First-principles data

* HfGeO$_{4}$ in P$\bar{4}$m2, #115: SevenNet-l3i5 (machine-learned potential) lowest optical-branch frequency at the BZ center (negative for an imaginary mode) -76.15 cm-1
* HfZr$_{3}$O$_{8}$ in C222, #21: r2SCAN meta-GGA lattice parameter along the a axis 5.665 Å, unit cell dimension b 10.65 Å, unit cell dimension c 5.665 Å, density 5.637 g/cm^3, nearest-neighbor distance averaged over all atoms 2.065 Å
* CaCuOS in Pmmm, #47, at 20 GPa: PBE+D3(BJ) D(E) averaged from about 0.2 eV below to about 0.2 eV above E$_{F}$ 0.256 states/eV per atom, mean Fermi velocity ⟨v$_{F}$⟩ 6.012 10⁵ m/s
* CdHgZnTe3 in P3m1: Stillinger-Weber (force field) Voigt–Reuss–Hill shear modulus 18.19 GPa, E$_{VRH}$ 48.30 GPa, elastic constant C$_{11}$ 77.01 GPa, elastic constant C$_{12}$ 35.74 GPa, elastic constant C$_{13}$ 31.13 GPa, elastic constant C$_{33}$ 70.63 GPa
* MgZnO$_{2}$ in R3m, #160, +2.4% isotropic strain within the (0001) plane: r²SCAN+D3(BJ)-ATM lowest optical-branch frequency at the BZ center (negative for an imaginary mode) 128.1 cm-1, average ε$_{∞}$ 3.525, long-wavelength refractive index n$_{∞}$ averaged over polarisation directions 1.877, n$_{e}$ − n$_{o}$ -0.048
* SnC3O8 in C2: DFT (PBEsol) formation energy from the elements -1.12 eV/atom
* CdBr2, sheet: r2SCAN meta-GGA nearest-neighbor distance averaged over all atoms 2.798 Å, thickness excluding van der Waals radii 3.130 Å, lattice parameter along the a axis 4.018 Å, mean bond length between the Br site and its 3 nearest neighbours 2.798 Å
* CdZnSeTe in P3m1: DFT (PBE) (remark: without LO-TO splitting) highest optical phonon frequency at Γ 181 cm-1
* Mn3CuZn4 in Im-3m, -3% biaxial strain in the (111) plane: DFT (PBE) (remark: doubtful) mean biaxial stress (tension positive) -8.963 GPa
* PbSi$_{3}$C$_{3}$Sn in P3m1, #156: r²SCAN+rVV10 (remark: doubtful: the k-mesh, or the interpolation on it, may be too coarse) D(E) averaged from about 0.2 eV below to about 0.2 eV above E$_{F}$ 0.179 states/eV per atom
* GaAl$_{2}$As$_{2}$P in Cm, #8, +2.4% strain applied along the [100] axis: HSE06@PBE computed smallest valence-to-conduction band gap at the same k-point 2.166 eV
* SnSi$_{5}$C$_{6}$ in P3m1, #156, +1.5% isotropic strain within the (0001) plane: DFT (PBE) strain along the (0001) plane normal -0.320 %
* SbBP$_{2}$ in P3m1, #156: r²SCAN+D3(BJ) cell volume per atom 17.6 Å^3/atom
* BaF$_{2}$ in Fm$\bar{3}$m, #225, same cell size and shape as SrF$_{2}$: WC lowest optical-branch frequency at the BZ center (negative for an imaginary mode) 290.9 cm-1
* Al5NAs4 in R3m: DFT (PBEsol) formation energy from the elements -0.39 eV/atom
* LaYScAlO$_{6}$ in R3, #146: DFT (PBE) (remark: doubtful) directionally averaged hole effective mass (harmonic mean) 1.064 m₀
* Ba3SrNb2O9 in P63/mmc, at 6 GPa: DFT (PBE) computed energy gap 3.41 eV
* SnSi$_{4}$C$_{5}$ in P3m1, #156: HSE06@PBE computed smallest valence-to-conduction band gap at the same k-point 3.389 eV
* Lu4Bi3P in Pm-3m: DFT (PBEsol) cell volume per atom 26.7 Å^3/atom
* BaN$_{2}$ in C2/c, #15: SCAN D(E) averaged from about 0.2 eV below to about 0.2 eV above E$_{F}$ 0.486 states/eV per atom
* Sr2TiNbO6 in I4/m, -2% uniaxial strain along [100]: r2SCAN meta-GGA computed energy gap 0.00 eV
* BiSbTe$_{3}$, sheet, +2.4% in-plane biaxial strain: PBE0@PBE (remark: doubtful) EA 4.23 eV
* GaSc$_{3}$AlN$_{5}$ in Cm, #8: vdW-DF electron effective mass 0.43 m₀
* HfMoWTiO$_{8}$ in Pm, #6: DFT (PBE) (remark: doubtful: it includes the strain energy of another functional's geometry) formation energy from the elements -2.45 eV/atom
* NbW$_{3}$ in Cmmm, #65, -1.5% isotropic strain within the (001) plane: PW91 cell volume per atom 16.3 Å^3/atom
* FeCoB$_{2}$ in P2$_{1}$/m, #11, +1% strain applied along the [100] axis: DFT-LDA net magnetic moment μ 0.27 Bohr magnetons per atom
* Sc$_{5}$In$_{3}$N$_{8}$ in Pmm2, #25: PW91 (remark: doubtful: it includes the strain energy of another functional's geometry) formation energy from the elements -1.08 eV/atom
* Rb$_{2}$Cs$_{2}$PCl in R$\bar{3}$m, #166: PET-OMat-S (machine-learned potential) lowest optical-branch frequency at the BZ center (negative for an imaginary mode) 35.94 cm-1
* VNiSi in F$\bar{4}$3m, #216: DFT (PBEsol) bulk modulus B$_{0}$ 184 GPa
* AlGa$_{2}$N$_{3}$ in P3m1, #156: HSE06@PBE computed energy gap 3.63 eV [expt.: AlGa2N3 (alloy, P63mc): band gap = 4.09 eV (film, photoluminescence peak)]
* LuIn3 in Pm-3m: r2SCAN meta-GGA D(E) averaged from about 0.2 eV below to about 0.2 eV above E$_{F}$ 0.407 states/eV per atom, Voigt–Reuss–Hill shear modulus 27.23 GPa, E$_{VRH}$ 71.26 GPa, elastic constant C$_{11}$ 98.05 GPa, elastic constant C$_{12}$ 43.96 GPa, elastic constant C$_{44}$ 27.36 GPa
* Ga$_{6}$P$_{5}$As in R3, #146: SevenNet-0 (machine-learned potential) (remark: without LO-TO splitting) highest optical phonon frequency at Γ 318 cm-1